Volume, by material and method

C16H6F10N2 (P-1)
- calculated, r²SCAN+rVV10: 10.36 Å³/atom
- expt.: 11.07 Å³/atom (153 K, diffraction)

C10H4Br4N2 (P-1)
- calculated, r²SCAN+rVV10: 15.16 Å³/atom
- expt.: 15.48 Å³/atom (110 K, diffraction)

SmSI (R-3m)
- calculated, DFT (PBE): 36.22 Å³/atom
- calculated, r²SCAN+rVV10: 32.64 Å³/atom
- calculated, vdW-DF-cx: 32.17 Å³/atom
- calculated, PET-OMat-S+D3(BJ) (machine-learned potential): 32.06 Å³/atom
- calculated, rev-vdW-DF2: 32.53 Å³/atom
- expt.: 32.42 Å³/atom (diffraction)
- expt.: 32.46 Å³/atom (diffraction)

TlCuPSe3 (P21/c)
- calculated, r2SCAN meta-GGA: 25.65 Å³/atom
- calculated, r²SCAN+rVV10: 24.63 Å³/atom
- expt.: 24.70 Å³/atom (175 K, diffraction)

Sm3Si2O8Cl (Pnma)
- calculated, r2SCAN meta-GGA: 14.16 Å³/atom
- expt.: 14.14 Å³/atom (diffraction)

Cs5Ga3Se7 (C2/m)
- calculated, r²SCAN+rVV10: 35.33 Å³/atom
- expt.: 35.97 Å³/atom (diffraction)

AgSb2F12 (P-1)
- calculated, HSE06+D3(BJ): 14.67 Å³/atom
- calculated, BEEF-vdW: 15.71 Å³/atom
- calculated, r²SCAN+rVV10: 13.67 Å³/atom
- calculated, r2SCAN meta-GGA: 14.47 Å³/atom
- calculated, r²SCAN+D3(BJ): 14.06 Å³/atom
- expt.: 14.65 Å³/atom (diffraction)

Mg2Cu (Fddd)
- calculated, DFT (PBE): 18.21 Å³/atom
- calculated, DFT-LDA: 16.84 Å³/atom
- calculated, OFR2: 17.36 Å³/atom
- calculated, PBE0: 18.22 Å³/atom
- calculated, SCAN: 17.48 Å³/atom
- expt.: 18.22 Å³/atom (diffraction)

K9Y3Si12O32F2 (P-1)
- calculated, r2SCAN meta-GGA: 15.06 Å³/atom
- expt.: 14.94 Å³/atom (298 K, diffraction)

Cs2PtC2 (P-3m1)
- calculated, DFT-LDA: 26.87 Å³/atom
- calculated, HSE06 hybrid DFT: 29.56 Å³/atom
- calculated, DFT (PBEsol): 28.22 Å³/atom
- calculated, PET-MAD-S 1.6 (machine-learned potential): 28.97 Å³/atom
- calculated, DFT (PBE): 30.09 Å³/atom
- expt.: 28.71 Å³/atom (diffraction)

C5H3NI2 (Fmm2)
- calculated, HSE06+D3(BJ): 15.76 Å³/atom
- calculated, r²SCAN+rVV10: 15.81 Å³/atom
- calculated, PET-OMat-S+D3(BJ) (machine-learned potential): 15.75 Å³/atom
- calculated, DFT-LDA: 14.55 Å³/atom
- calculated, BEEF-vdW: 19.18 Å³/atom
- expt.: 16.30 Å³/atom (148 K, diffraction)

orthorhombic CaTiO3 (Pnma)
- calculated, r2SCAN meta-GGA: 11.14 Å³/atom
- calculated, HSE06 hybrid DFT: 11.07 Å³/atom
- calculated, revPBE: 11.63 Å³/atom
- calculated, DFT (PBE): 11.39 Å³/atom
- calculated, DFT-LDA: 10.73 Å³/atom
- expt.: 11.18 Å³/atom (diffraction)